First-principles data

We ran PBEsol on rhombohedral TiCr₃O₆ (R3) and found that its formation enthalpy is -2.24 eV/atom.
We ran PBE on monoclinic TaVO₅ (C2/m) (biaxially strained by -1% in the (001) plane) and found that its lattice parameter a is 8.069 Å, its length of lattice vector b is 6.472 Å, its c is 8.833 Å, its ρ is 4.537 g/cm³, its average nearest-neighbor distance ⟨dNN⟩ is 1.775 Å and its minimum first-shell coordination distance d_min of Ta is 1.821 Å.
We ran PBEsol on trigonal In₂AlP₃ (P3m1) and found that its Hill shear modulus is 35.78 GPa, its VRH Young's modulus is 92.19 GPa, its elastic tensor component C11 is 127.0 GPa, its elastic tensor component C12 is 48.63 GPa and its elastic tensor component C13 is 40.86 GPa.
We ran PBEsol on orthorhombic Co₃NiSi₈ (Cmmm) (biaxially strained by -4.5% in the (001) plane) and found that its maximum first-shell bond length around cobalt is 2.298 Å and its ε⊥ (normal to the (001) plane) is 3.686 %.
We ran PBEsol on cubic SrTiO₃ (uniaxial strain ∥ [110]: +1.2%) and found that its electron effective mass m* is 0.54 m0. Experimentally, SrTiO3 (Pm-3m) has an electron mass of 1.5 mₑ (a cyclotron mass, at a low temperature, by quantum oscillations, on electron-doped single crystals).
When trigonal WMoS₄ (P-3m1) (biaxially strained by +0.5% in the (0001) plane) is calculated with r2SCAN+rVV10, the calculated min. direct gap is 1.575 eV. Experiment gives unstrained WMoS4 (alloy, P63/mmc) a smallest direct gap of 1.92 eV (80 K, reflectance).
When hexagonal Ti₃W₃SiGe₂ (P-62m) is calculated with PET-OMat-S (machine-learned potential) (remark: without LO-TO splitting), the top zone-centre optical mode is 469 cm^-1.
We ran PET-MAD-S 1.6+D3(BJ) (machine-learned potential) on monoclinic MgSnO₂ (P2₁/m) (shear strain of +2.4% between the [001] and [010] directions) and found that its E_strain is 1.905 meV per atom and its shear stress is 1.568 GPa.
We ran PET-OMat-S (machine-learned potential) on trigonal Sn₃C₂Ge (P3m1) and found that its bulk modulus is 74 GPa.
We ran SevenNet-0 (machine-learned potential) on cubic ZrZn₃ (Pm-3m) and found that its polycrystalline longitudinal sound velocity is 4.667 km s⁻¹, its aggregate shear-wave velocity VS is 2.299 km s⁻¹ and its Debye temperature from elastic constants is 299.8 K.
We ran PET-OMat-S (machine-learned potential) on cubic NbV (Pm-3m) and found that its formation enthalpy is 0.06 eV/atom.
We ran RPBE on Fe2PtNi (P2/m) (-0.75% biaxial strain in the (001) plane) and found that its magnetization M is 1.63 Bohr magnetons per atom.
When monoclinic Pt₂MgCoO₄ (P2/m) is calculated with PBEsol, the ρ is 10.62 g/cm³, the average nearest-neighbor distance ⟨dNN⟩ is 1.913 Å, the lattice parameter a is 4.947 Å, the length of lattice vector b is 2.839 Å, the c is 6.213 Å and the interaxial angle β in the conventional cell is 105.6 degrees.
We ran PBE on orthorhombic TiMn₅Sn₂ (Amm2) (remark: doubtful) and found that its lattice parameter a is 4.383 Å, its length of lattice vector b is 5.725 Å, its c is 9.322 Å, its ρ is 7.950 g/cm³, its average nearest-neighbor distance ⟨dNN⟩ is 2.541 Å and its minimum first-shell coordination distance d_min of Ti is 2.473 Å.
We ran PET-OMAD-S (machine-learned potential) on orthorhombic ZrHfSi₂ (Pmmn) (remark: without LO-TO splitting) and found that its top zone-centre optical mode is 358 cm^-1.
When trigonal Cr₂NbC₃ (P-3m1) is calculated with PBE, the ρ is 6.746 g/cm³, the average nearest-neighbor distance ⟨dNN⟩ is 2.101 Å, the lattice parameter a is 3.044 Å, the c is 7.146 Å and the mean Cr-site bond distance (CN = 6) is 2.086 Å.
We ran rSCAN on tetragonal MnFe₃ (P4/mmm) (biaxially strained by +2% in the (110) plane) and found that its magnetization M is 2.78 Bohr magnetons per atom.
We ran MACE-MPA-0 (machine-learned potential) on rhombohedral CdHgSTe (R3m) (at a pressure of 1.5 GPa) and found that its cell volume per atom is 30.7 Å3/atom.
We ran PET-OMAD-S (machine-learned potential) on a two-dimensional structure of MoReSe₄ (biaxial in-plane strain ε = -0.5%) and found that its E_strain is 0.645 meV per atom and its mean in-plane stress (σxx + σyy)/2 (negative in compression) is -0.678 N/m.
When Ga4Te3S (Cmmm) is calculated with PET-OMAD-S (machine-learned potential), the lowest ω_opt(Γ) (< 0 if imaginary) is -46.72 cm^-1.
We ran PBE on InGaPAs (R3m) (+1% biaxial strain in the (0001) plane) and found that its E_strain is 1.919 meV per atom and its average in-plane stress (tensile positive) is 1.270 GPa.
When tetragonal KLiSe (P4/nmm) (uniaxial strain ∥ [100]: +1.6%) is calculated with PBEsol (remark: without LO-TO splitting), the top zone-centre optical mode is 367 cm^-1.
We ran LDA on trigonal CoI₂ (P-3m1) (at a pressure of 1 GPa) and found that its electronic density of states near the Fermi level (within about 0.2 eV) is 0.761 states/eV per atom, its average Fermi velocity is 2.972 10⁵ m/s, its spin polarisation near the Fermi level is 66.30 % and its largest atomic spin magnetic moment is 0.786 μ_B.
We ran SevenNet-l3i5 (machine-learned potential) on Ag3Sb (Pmm2) and found that its cell volume per atom is 20.3 Å3/atom. When it is measured, the volume is 18.69 Å³/atom (diffraction).
When monoclinic In₃Al₅P₈ (Cm) is calculated with optB88-vdW, the orientationally averaged effective hole mass (harmonic average) is 0.301 m0.
We ran PBEsol on orthorhombic AlCu (Cmmm) and found that its cell volume per atom is 13.4 Å3/atom. Experiment gives AlCu (C2/m) a volume of 14.03 Å³/atom (diffraction).
When orthorhombic CdSO₄ (Cmcm) is calculated with PBEsol, the calculated min. direct gap is 3.341 eV.
We ran PBE on trigonal Ga₅AlN₆ (P31m) and found that its lattice parameter a is 5.546 Å, its c is 5.210 Å, its ρ is 5.498 g/cm³, its average nearest-neighbor distance ⟨dNN⟩ is 1.940 Å, its minimum first-shell coordination distance d_min of N is 1.905 Å and its maximum first-shell bond length around nitrogen is 1.978 Å.
When RuCo2PdSi8 (R3m) is calculated with PBE, the ρ is 5.359 g/cm³, the average nearest-neighbor distance ⟨dNN⟩ is 2.344 Å, the lattice parameter a is 3.844 Å, the c is 39.96 Å and the mean Pd-site bond distance (CN = 8) is 2.512 Å.
When orthorhombic Ru₂ClBr₅ (Amm2) (uniaxial strain ∥ [100]: -1.5%) is calculated with PBE+D3(BJ), the cell volume per atom is 25.2 Å3/atom.
When GeSi3 (Fmm2) (-1% biaxial strain in the (100) plane) is calculated with PBE, the cell volume per atom is 22.2 Å3/atom.
When InN is calculated with PBE (remark: without LO-TO splitting), the top zone-centre optical mode is 538 cm^-1. Experiment gives InN (F-43m) a highest zone-centre phonon of 457 cm⁻¹ (film, Raman scattering).